DFT results

SnPbTe₂ (space group R3m) was studied in r2SCAN+rVV10, where its highest mode slope equals 0.3 cm-1/GPa, its highest mode Gruneisen parameter equals 0.10, its least Gruneisen parameter of modes from 50 cm-1 equals 0.0 and its bulk modulus equals 28 GPa.
shimazakiite-4O (Ca₂B₂O₅) was studied in r2SCAN, where its highest mode slope equals 6.9 cm-1/GPa, its highest mode Gruneisen parameter equals 0.42, its least Gruneisen parameter of modes from 50 cm-1 equals -0.9 and its bulk modulus equals 90 GPa.
A15 Mo3Ge (space group Pm-3n) was studied in r2SCAN (remark: In frozen waves, with the same functional and other k-points, the mode nearest to the one at 242 cm⁻¹ lies at 252, so that frequency is doubtful), where its highest mode slope equals 2.9 cm-1/GPa, its highest mode Gruneisen parameter equals 2.83, its least Gruneisen parameter of modes from 50 cm-1 equals 1.44 and its bulk modulus equals 252 GPa.
GaZr4N3 (space group P63/mmc) was studied in r2SCAN, where its highest mode slope equals 3.8 cm-1/GPa, its highest mode Gruneisen parameter equals 1.38, its least Gruneisen parameter of modes from 50 cm-1 equals 1.08 and its bulk modulus equals 193 GPa.
Within r2SCAN, BaDy2PdO5 (space group P4/mbm) is found to have a highest mode slope of 5.8 cm-1/GPa, a highest mode Gruneisen parameter of 1.22, a least Gruneisen parameter of modes from 50 cm-1 of 0.75 and a bulk modulus of 150 GPa.
Within r2SCAN, Hf2Hg (space group I4/mmm) is found to have a highest mode slope of 1.8 cm-1/GPa, a highest mode Gruneisen parameter of 1.40, a least Gruneisen parameter of modes from 50 cm-1 of 1.4 and a bulk modulus of 123 GPa.
In₄AsP₃ (space group P-43m) was studied in r2SCAN+rVV10, where its highest mode slope equals 6.4 cm-1/GPa, its highest mode Gruneisen parameter equals 1.36, its least Gruneisen parameter of modes from 50 cm-1 equals -1.8 and its bulk modulus equals 68 GPa.
Within r2SCAN, rhombohedral B₄C (space group R-3m) is found to have a highest mode slope of 4.2 cm-1/GPa, a highest mode Gruneisen parameter of 0.57, a least Gruneisen parameter of modes from 50 cm-1 of -0.03 and a bulk modulus of 234 GPa. When it is measured, the bulk modulus is 241 GPa (polycrystal, 295 K, ultrasonic pulse-echo overlap).
Within r2SCAN+rVV10, Bi₂BaO₄ (space group C2/m) is found to have a highest mode slope of -0.1 cm-1/GPa, a highest mode Gruneisen parameter of 0.00, a least Gruneisen parameter of modes from 50 cm-1 of -0.5 and a bulk modulus of 25 GPa.
GaMnNi₂ (space group I4/mmm) was studied in r2SCAN, where its highest mode slope equals 3.3 cm-1/GPa, its highest mode Gruneisen parameter equals 2.01, its least Gruneisen parameter of modes from 50 cm-1 equals 1.75 and its bulk modulus equals 165 GPa. Measurements on GaMnNi2 (Fm-3m) find a bulk modulus of 133 GPa.
Within r2SCAN, CuCaO₂ (space group P4/mmm) is found to have a highest mode slope of 6.7 cm-1/GPa, a highest mode Gruneisen parameter of 1.42, a least Gruneisen parameter of modes from 50 cm-1 of 1.42 and a bulk modulus of 127 GPa. Experiment gives it a bulk modulus of 96 GPa.
Zr9Co7In14 (space group Fm-3m) was studied in r2SCAN, where its highest mode slope equals 2.1 cm-1/GPa, its highest mode Gruneisen parameter equals 0.97, its least Gruneisen parameter of modes from 50 cm-1 equals 0.97 and its bulk modulus equals 106 GPa.
Within r2SCAN, Zn₃MgSe₄ (space group P-43m) is found to have a highest mode slope of 7.6 cm-1/GPa, a highest mode Gruneisen parameter of 1.53, a least Gruneisen parameter of modes from 50 cm-1 of -1.4 and a bulk modulus of 61 GPa.
Within r2SCAN+rVV10, Cd₃MgSe₄ (space group P-43m) is found to have a highest mode slope of 9.5 cm-1/GPa, a highest mode Gruneisen parameter of 1.79, a least Gruneisen parameter of modes from 50 cm-1 of -2.7 and a bulk modulus of 53 GPa.
Within r2SCAN, orthorhombic Zn₂BaAs₂ is found to have a highest mode slope of 6.0 cm-1/GPa, a highest mode Gruneisen parameter of 1.55, a least Gruneisen parameter of modes from 50 cm-1 of -0.1 and a bulk modulus of 59 GPa.
Within r2SCAN+rVV10, α-Bi₂O₅Se is found to have a highest mode slope of 3.7 cm-1/GPa, a highest mode Gruneisen parameter of 0.22, a least Gruneisen parameter of modes from 50 cm-1 of -1.4 and a bulk modulus of 50 GPa.